Compound & Space group & Case & experimental value & Functional & Ionization energy [eV] \\
\hline
BiSbSeS2 & - & sheet & - & LAK & 5.95 \\
MoTe$_{2}$ & - & freestanding sheet & - & PBE & 4.84 \\
cubic Na$_{3}$SbSe$_{4}$ & I-43m, no. 217 & (001) surface plane, slab thickness = 7.4 Å & - & revPBE+D3(BJ) & 6.02 \\
tetragonal O$_{2}$Zr & - & (100) surface plane, slab thickness = 3.6 Å & - & PBE & 6.10 \\
Zn5S4Se & Imm2 & (100) surface, 7.7 Å film & - & r2SCAN & 6.25 \\
Ga2PAs & Pmn21 & (100) surface, 4.0 Å film & - & revPBE+D3(BJ) & 5.58 \\
wurtzite MgSe & P6$_{3}$mc, no. 186 & (11-20) surface plane, slab thickness = 6.3 Å & - & PBEsol & 6.14 \\
zincblende SeZn & - & (110) surface plane, slab thickness = 10.0 Å & ionisation energy = 6.82 eV ((110) face) & r2SCAN & 5.95 \\